Compound, Theory, Lowest optical phonon at Γ (negative if imaginary) by r2SCAN+U [cm⁻¹], Highest phonon at Γ without the LO shift by r2SCAN+U [cm⁻¹], Lowest phonon among the waves that double the cell (negative if imaginary) by r2SCAN+U [cm⁻¹], "Most imaginary phonon (negative, or 0 if there is none) by r2SCAN+U [cm⁻¹]", Top of the phonon spectrum by r2SCAN+U [cm⁻¹], Mean phonon frequency by r2SCAN+U [cm⁻¹], measured
beta-V2O5, "r²SCAN+U+rVV10, harmonic", 100, 1099, 52, 0, 1123, 426, "highest zone-centre phonon = 1017 cm⁻¹ (powder, Raman spectroscopy)"